Calculated properties

With PBE+D3(BJ), we obtain for 2H-PbI2 [P-3m1] (remark: without LO-TO splitting) a highest-frequency Γ mode without LO–TO splitting of 111 cm^-1. Measurements on PbI2 (P-3m1) find a highest zone-centre phonon of 93.97 cm⁻¹ (film, Raman spectroscopy).
Calculations on a (110)-oriented surface of orthorhombic TiTaGe₂Si₂ [F222] (6.3 Å slab) with GGA-PBEsol yield a surface formation energy of 1.97 J/m².